Computed values

When MgWO4 (P2/c) is measured, the static permittivity is 18 (298 K, eps22 component, 5-500 kHz). r2SCAN+D3 gives wolframite-type magnesium tungstate a static ε_r of 13.1.
Experimentally, ZnCr2S4 (Fd-3m) has a volume of 17.78 Å³/atom (diffraction). HSE06+D3 predicts that spinel zinc thiochromite (space group Fd-3m) (remark: D3 may have made this false) has a cell volume per atom of 17.7 Å³/atom.
PET-OMat, harmonic, on a structure that the potential relaxed and DFT didn't predicts that rocksalt lanthanum monosulfide (remark: without LO-TO splitting) has a highest-frequency Γ mode without LO–TO splitting of 251 1/cm.
HSE06 hybrid DFT gives α-beryllium sulfate a computed minimum direct band gap of 9.21 eV.
Measurements on CaNb2O6 (Pbcn) find a refractive index of 2.07 (fersmite, at 589 nm, least principal value, natural mineral, about 6 wt% rare-earth oxides and 2 wt% TiO2). r2SCAN with independent particles and G0W0's gap, at 589 nm gives CaNb2O6 (space group Pbcn) (on the r2SCAN structure) a refractive index of 2.10 and a n_max − n_min of 0.0710.
Experiment gives IrSi (Pnma) a formation enthalpy of -127.6 kJ/mol (powder, high-temperature mixing calorimetry). vdW-DF3-opt2 gives MnP-type IrSi (space group Pnma) an E_form of -0.66 eV per atom.
In the lab, Cr5B3 (I4/mcm) shows a volume of 9.18 Å³/atom (diffraction). rev-vdW-DF2 predicts that Cr5B3 (space group I4/mcm) has a cell volume per atom of 9.1 Å³/atom.
Experiment gives CsO2 (I4/mmm) a formation enthalpy of -289.5 kJ/mol (single crystal, 298 K). LAK gives tetragonal CsO2 (space group I4/mmm) an E_form of -0.98 eV per atom.
vdW-DF-cx predicts that CsAg5Te3 (space group P42/mnm) has an E_form of -0.27 eV per atom.
vdW-DF-cx gives Mn2Al3Si3O11(OH)3 (space group P21/m) a G_iso of 78.0 GPa, an isotropic Young's modulus of 197 GPa, a Poisson's ratio (polycrystalline average) of 0.264, an elastic stiffness constant C11 of 223 GPa, an elastic stiffness constant C12 of 91.1 GPa and an elastic stiffness constant C13 of 83.9 GPa.
HSEsol gives AuTeI (space group P21/c) an E_form of -0.14 eV per atom.
When NaCl (Fm-3m) is measured, the zone-centre TO phonon is 164 cm⁻¹ (approximate, single infrared absorption band). GGA-PBEsol gives rocksalt sodium chloride (space group Fm-3m) a TO phonon wavenumber at the Brillouin zone centre of 166 1/cm.
HSE06, corrected for spin-orbit coupling predicts that Sn4As3 (space group R-3m) has an E_form of -0.03 eV per atom.
In experiments on NiF2 (P42/mnm), a = 4.651, c = 3.084 Å (tetragonal). PBE+U predicts that rutile nickel fluoride has a unit-cell edge length a of 4.759 Å and a cell length c of 3.129 Å.
When FeSi (P213) is measured, the highest zone-centre phonon is 466 cm⁻¹ (cubic, single crystal, 20 K, infrared reflectivity with Kramers-Kronig analysis). BLYP predicts that epsilon-FeSi (space group P213) (remark: without LO-TO splitting) has a highest-frequency Γ mode without LO–TO splitting of 432 1/cm.
G0W0@HSE06 gives NaBaP3O9 (space group P212121) (on the r2SCAN structure) a computed VBM–CBM gap of 9.69 eV.